[r²SCAN] Ag2SnWO6 (R3): mean electron mass = 0.58 electron masses
[mBJ] Mg2Zn2S3Se (R3m): mean electron mass = 0.29 electron masses
[PBEsol] monoclinic Ba2GeSe4 (P21/m): mean electron mass = 0.33 electron masses
[PBEsol] tetragonal SiGeO4 (I-4), [100], [001] shear strain component = +5.4%: mean electron mass = 0.55 electron masses
[AK13] monoclinic Ga2AlB2As5 (Cm), (010) in-plane biaxial strain of +0.5% (remark: doubtful): mean electron mass = 0.28 electron masses
[rVV10] triclinic C28H30O2S2 (P-1): mean electron mass = 1.86 electron masses
[rVV10] monoclinic gallium(III) sulfide (Cm): mean electron mass = 0.29 electron masses
[r²SCAN] rhombohedral Mg2HfGeO6 (R3): mean electron mass = 0.50 electron masses
[mTASK] orthorhombic Lu2SSe2 (Immm), +1% axial strain in the [001] direction: mean electron mass = 0.43 electron masses
[PBEsol] orthorhombic ScB3N4 (Amm2): mean electron mass = 0.81 electron masses
[PBEsol+D3(BJ)] tetragonal RbMg4As3 (P4/mmm): mean electron mass = 0.37 electron masses
[optB88-vdW] monoclinic Rb6H4ClF (C2/m), using the K6H4ClF cell parameters: mean electron mass = 0.54 electron masses
[HISS] orthorhombic Cs3NbSe2Te2 (Fmm2): mean electron mass = 0.94 electron masses
[LDA+U] monoclinic ZnHgV2O7 (C2), C2 ordering, 33% unlike pairs (remark: doubtful): mean electron mass = 1.26 electron masses
[GLLB-SC] YTaO4 (P-4m2) (remark: doubtful): mean electron mass = 1.07 electron masses
[rev-vdW-DF2] trigonal Ga3AlTeSe3 (P3m1): mean electron mass = 0.11 electron masses
[r²SCAN] tetragonal K2SrCdSb2 (P-4m2): mean electron mass = 0.13 electron masses
[LDA] orthorhombic Y2S2Se (Immm): mean electron mass = 0.41 electron masses
[LDA] tetragonal platinum(II) sulfide, (001) in-plane biaxial strain of -1.5% (remark: doubtful: the gap is so narrow that the bands may be inverted): mean electron mass = 1.10 electron masses
[r²SCAN] rhombohedral Cu3AsSe3 (R3c): mean electron mass = 0.35 electron masses
[HSEsol] monoclinic C7F5N (Pc) (remark: doubtful): mean electron mass = 7.96 electron masses
[TASK] orthorhombic Ag2HgSnS4 (Ama2): mean electron mass = 0.13 electron masses
[r2SCAN+D3(BJ)] monoclinic C16H8Br2N2O2 (P21/c) (remark: doubtful): mean electron mass = 7.97 electron masses
[MGGAC] Ge2H6O2S (Cmcm): mean electron mass = 0.80 electron masses
[LDA] open-framework Si (Si24) (Cmcm): mean electron mass = 0.27 electron masses [measured: Si (Fd-3m): electron mass 0.26 mₑ (a conductivity mass)]
[rev-vdW-DF2] Sc2SeTe2 (R3m), +1.2% biaxial strain in the (0001) plane: mean electron mass = 0.53 electron masses
[rVV10] rhombohedral C6H18Cr2N12 (R-3) (remark: doubtful): mean electron mass = 5.03 electron masses
[rSCAN] LiCu7O4 (C2/m): mean electron mass = 1.67 electron masses
[mBJ] orthorhombic Al4Se4TeS (Pmm2): mean electron mass = 0.56 electron masses
[r2SCAN+rVV10] rhombohedral Pb3SeO6 (R-3), using the Ba3SeO6 cell parameters: mean electron mass = 0.47 electron masses
[SOGGA] tetragonal yttrium titanium tantalate (P42nm): mean electron mass = 1.88 electron masses
[LDA] monoclinic La2YCu3O6 (C2/m) (remark: doubtful): mean electron mass = 0.64 electron masses